Simulation summary

Crystal; Symmetry; experimental value; Theory; Result
Cu2CaS2; #164; -; a learned potential, quasi-harmonic to first order, on a structure that the potential relaxed and DFT didn't; "mean linear thermal expansion at 300 K by a learned potential 19.3 10⁻⁶/K; mean Grüneisen parameter at 300 K by a learned potential 2.04; thermal pressure coefficient at 300 K by a learned potential 4.55 MPa/K; thermal expansion along a at 300 K by a learned potential 19.8 10⁻⁶/K; thermal expansion along b at 300 K by a learned potential 19.8 10⁻⁶/K; thermal expansion along c at 300 K by a learned potential 18.2 10⁻⁶/K"
V3P; #223; -; a learned potential, quasi-harmonic to first order, on a structure that the potential relaxed and DFT didn't; "mean linear thermal expansion at 300 K by a learned potential 7.6 10⁻⁶/K; mean linear thermal expansion from 300 to 1000 K by a learned potential 8.4 10⁻⁶/K; mean Grüneisen parameter at 300 K by a learned potential 1.57; thermal pressure coefficient at 300 K by a learned potential 4.62 MPa/K; thermal expansion along a at 300 K by a learned potential 7.6 10⁻⁶/K; thermal expansion along b at 300 K by a learned potential 7.6 10⁻⁶/K"
Ce3Te4; #220; -; a learned potential, quasi-harmonic to first order, on a structure that the potential relaxed and DFT didn't; "mean linear thermal expansion at 300 K by a learned potential 14.4 10⁻⁶/K; mean linear thermal expansion from 300 to 1000 K by a learned potential 14.6 10⁻⁶/K; mean Grüneisen parameter at 300 K by a learned potential 1.89; thermal pressure coefficient at 300 K by a learned potential 2.51 MPa/K; thermal expansion along a at 300 K by a learned potential 14.4 10⁻⁶/K; thermal expansion along b at 300 K by a learned potential 14.4 10⁻⁶/K"
filled skutterudite Os4CaSb12; -; -; a learned potential, quasi-harmonic to first order, on a structure that the potential relaxed and DFT didn't; "mean linear thermal expansion at 300 K by a learned potential 7.9 10⁻⁶/K; mean linear thermal expansion from 300 to 1000 K by a learned potential 8.1 10⁻⁶/K; mean Grüneisen parameter at 300 K by a learned potential 1.53; thermal pressure coefficient at 300 K by a learned potential 2.57 MPa/K; thermal expansion along a at 300 K by a learned potential 7.9 10⁻⁶/K; thermal expansion along b at 300 K by a learned potential 7.9 10⁻⁶/K"
epsilon-FeO2H; -; linear thermal expansion coefficient = 8.67 10⁻⁶/K (300 K, synchrotron X-ray diffraction); a learned potential, quasi-harmonic to first order, on a structure that the potential relaxed and DFT didn't; "mean linear thermal expansion at 300 K by a learned potential 8.9 10⁻⁶/K; mean linear thermal expansion from 300 to 1000 K by a learned potential 11.3 10⁻⁶/K; mean Grüneisen parameter at 300 K by a learned potential 1.32; thermal pressure coefficient at 300 K by a learned potential 4.05 MPa/K; thermal expansion along a at 300 K by a learned potential 6.6 10⁻⁶/K; thermal expansion along b at 300 K by a learned potential 14.0 10⁻⁶/K"
Hf2Si; #140; -; PET-OMAD, quasi-harmonic to first order (on a structure that the potential relaxed and DFT didn't); "mean linear thermal expansion at 300 K by a learned potential 10.1 10⁻⁶/K; mean Grüneisen parameter at 300 K by a learned potential 1.77; thermal expansion along a at 300 K by a learned potential 6.0 10⁻⁶/K; thermal expansion along b at 300 K by a learned potential 6.0 10⁻⁶/K; thermal expansion along c at 300 K by a learned potential 18.2 10⁻⁶/K"